DFT results

GGA-PBEsol predicts that FeB-type YPt (Pnma) has a formation energy per atom of -1.23 eV/atom. In the lab, YPt (Pnma) shows a formation enthalpy of -208 kJ/mol (powder, direct synthesis calorimetry at 1473 K).

SCAN predicts that ScCu2InO4 (P312) (remark: doubtful: it includes the strain energy of another functional's geometry) has a formation energy per atom of -1.98 eV/atom.

MACE-MPA-0 (machine-learned potential) gives B2 Mo1 V1 (I41md) a formation energy per atom of -0.68 eV/atom.

MACE-MPA-0 (machine-learned potential) gives In1 La1 Rh2 Sn1 (I4mm) a formation energy per atom of -0.61 eV/atom.